When hexagonal WSSe [#187] is calculated with r²SCAN+D3(BJ), the directionally averaged hole effective mass (harmonic mean) is 0.711 mₑ. We ran DFT-r2SCAN on Na2CuCl3 [I4/mmm] (remark: doubtful) and found that its directionally averaged hole effective mass (harmonic mean) is 1.394 mₑ. When rhombohedral Rb3SbF6 [#146] is calculated with DFT-HSE06 (remark: doubtful), the directionally averaged hole effective mass (harmonic mean) is 6.840 mₑ. We ran DFT-r2SCAN on trigonal Hg2CdMgS4 [#156] and found that its directionally averaged hole effective mass (harmonic mean) is 0.270 mₑ. We ran DFT-PBEsol on orthorhombic In4B3P7 [#44] (at 3 GPa) (remark: doubtful: the gap is so narrow that the bands may be inverted) and found that its directionally averaged hole effective mass (harmonic mean) is 0.196 mₑ. We ran DFT-r2SCAN on BaGa2GeO6 [R3] (R3 order with 33% unlike pairs) and found that its directionally averaged hole effective mass (harmonic mean) is 1.512 mₑ and its total energy with respect to the R-3 configuration with 67% unlike-atom pairs is 84.13 meV atom⁻¹. We ran DFT-PBEsol on orthorhombic AuRb4H3 [#69] and found that its directionally averaged hole effective mass (harmonic mean) is 0.954 mₑ. We ran DFT-r2SCAN on monoclinic InAl3Ga4As6Sb2 [#8] and found that its directionally averaged hole effective mass (harmonic mean) is 0.156 mₑ. When rhombohedral BiInSe2 [#160] (+1.5% uniaxial strain along [1-100], other dimensions held) is calculated with r²SCAN+rVV10, the directionally averaged hole effective mass (harmonic mean) is 0.262 mₑ, the total energy per atom referenced to zero strain is 1.117 meV atom⁻¹ and the uniaxial tensile stress (negative in compression) is 0.817 GPa. We ran rev-vdW-DF2 on W2Mo2Se3Te5 [Cm] and found that its directionally averaged hole effective mass (harmonic mean) is 1.347 mₑ. We ran HSE06+D3(BJ) on monoclinic C4I2F6Te [#15] (remark: doubtful) and found that its directionally averaged hole effective mass (harmonic mean) is 3.854 mₑ. When triclinic C10H18Br2N4S2Sn [#2] is calculated with r²SCAN+D3(BJ) (remark: doubtful: the cell's symmetry or starting geometry may have kept it from a lower structure), the directionally averaged hole effective mass (harmonic mean) is 3.479 mₑ. We ran rev-vdW-DF2 on trigonal H2Ca2O3 [#164] (-1.6% uniaxial strain along [11-20]) (remark: doubtful) and found that its directionally averaged hole effective mass (harmonic mean) is 1.451 mₑ. When cubic SrGeCl6 [#225] is calculated with DFT-r2SCAN (remark: doubtful), the directionally averaged hole effective mass (harmonic mean) is 2.232 mₑ. We ran r²SCAN+rVV10 on tetragonal Sn3Sr4O10 [#139] (+2.4% biaxial strain in the (100) plane, other dimensions held) and found that its directionally averaged hole effective mass (harmonic mean) is 1.313 mₑ. We ran TASK on C10H4Br2N4S4 [P21/c] and found that its directionally averaged hole effective mass (harmonic mean) is 1.325 mₑ. When monoclinic In4PbBaO8 [#6] is calculated with DFT-r2SCAN (remark: doubtful), the directionally averaged hole effective mass (harmonic mean) is 3.057 mₑ. In the lab, unstrained ZrS3 (P21/m) shows a hole mass of 0.49 m_e (along a, nano-ARPES). We ran GFN1-xTB (tight binding) on monoclinic ZrS3 [#11] (-2.25% uniaxial strain along [001], other dimensions held) (remark: doubtful: it relaxed to a cell whose proportions differ from the given one's by over 8%) and found that its directionally averaged hole effective mass (harmonic mean) is 1.376 mₑ, its total energy per atom referenced to zero strain is 2.340 meV atom⁻¹ and its uniaxial tensile stress (negative in compression) is -1.825 GPa. We ran HSE06+D3(BJ) on monoclinic CH7N7O4 [#7] (+2.4% biaxial strain in the (001) plane) (remark: doubtful) and found that its directionally averaged hole effective mass (harmonic mean) is 5.105 mₑ. When trigonal FeCaRbCsH6 [#156] is calculated with optB88-vdW (remark: doubtful), the directionally averaged hole effective mass (harmonic mean) is 6.824 mₑ. When triclinic Zn6S2Te3Se [#1] (at 2 GPa) is calculated with DFT-r2SCAN, the directionally averaged hole effective mass (harmonic mean) is 0.332 mₑ. When rhombohedral AlB4P3As2 [#160] is calculated with DFT-r2SCAN, the directionally averaged hole effective mass (harmonic mean) is 0.367 mₑ. We ran DFT-PBEsol on Rb2CaPbBr6 [Fm-3m] and found that its directionally averaged hole effective mass (harmonic mean) is 1.018 mₑ. When C7Br5N [Pc] is calculated with rVV10 (remark: doubtful), the directionally averaged hole effective mass (harmonic mean) is 1.838 mₑ.